ZrTiMnPd (P4mm) / LDA / calculated bandgap 0.00 eV
TiO2(B) (C2/m) / r²SCAN / calculated bandgap 3.20 eV; vs lab value: band gap 3.0 eV (TiO2 (B), n-type)
orthorhombic Cl3Hg2I (Pmm2, #25) / evGW0@r2SCAN / calculated bandgap 2.64 eV
ZrTe (P-6m2), -0.75% uniaxial strain along [11-20] / PBEsol / calculated bandgap 0.00 eV
GaIn4As3Bi2 (R3m), on the lattice of GaIn4As3Sb2 / HSE06 / calculated bandgap 0.00 eV
Si2N2O (Cmc21) / optB88-vdW / calculated bandgap 5.01 eV
spinel Hf3N4 / AM05 / calculated bandgap 0.77 eV; vs lab value: Hf3N4 (I-43d): band gap 2.05 eV (soft X-ray absorption and emission spectroscopy)
hexagonal AsGe2Ti3Zr3 (P-62m, #189), (0001) plane strained biaxially by +2%, remaining dimensions unchanged / HSE06 / calculated bandgap 0.00 eV